- LiAg4Cl5 [I4/m]: r²SCAN (remark: without LO-TO splitting) highest zone-center phonon 206 cm⁻¹
- Cd5S3Te2 [I-4m2]: Stillinger-Weber (force field) (remark: without LO-TO splitting) highest zone-center phonon 374 cm⁻¹
- Li3AsO4 [I-42m]: GAM (remark: without LO-TO splitting) highest zone-center phonon 783 cm⁻¹; vs experiment: Li3AsO4 (Pnma): highest zone-centre phonon = 888 cm⁻¹ (powder, infrared absorption)
- tetragonal Co2HfSi2 [I4/mmm, No. 139], (100) biaxial strain, ε = +0.75%: r²SCAN (remark: without LO-TO splitting) highest zone-center phonon 523 cm⁻¹
- trigonal Hf2S6Ti [P-3m1, No. 164]: rVV10 (remark: without LO-TO splitting) highest zone-center phonon 329 cm⁻¹
- triclinic As3Mg2PPbSi [P1, No. 1]: HSE06 (remark: without LO-TO splitting) highest zone-center phonon 448 cm⁻¹
- InGaPSb [P3m1], -1% biaxial strain in the (0001) plane: PBEsol (remark: without LO-TO splitting) highest zone-center phonon 308 cm⁻¹
- cubic CSc3Si [Pm-3m, No. 221]: PBEsol (remark: without LO-TO splitting) highest zone-center phonon 572 cm⁻¹
- tetragonal CaInN [P4/nmm, No. 129], with the lattice vectors of SrInN: r²SCAN (remark: without LO-TO splitting) highest zone-center phonon 619 cm⁻¹
- tetragonal PdPt6Ti [P4/mmm, No. 123], at 15 GPa: PET-OMAD-S (machine-learned potential) (remark: without LO-TO splitting) highest zone-center phonon 237 cm⁻¹
- orthorhombic LaPd4Zn [Cmmm, No. 65], -4.5% biaxial (100) strain at constant perpendicular cell length: HISS (remark: without LO-TO splitting) highest zone-center phonon 300 cm⁻¹
- 2H-S2Sn, shear strain of +0.75% between the [1-100] and [0001] directions: PET-MAD-S 1.6+D3(BJ) (machine-learned potential) (remark: without LO-TO splitting) highest zone-center phonon 354 cm⁻¹; vs experiment: unstrained S2Sn (P-3m1): highest zone-centre phonon = 339 cm⁻¹ (single crystal, room-temperature far-infrared reflectivity)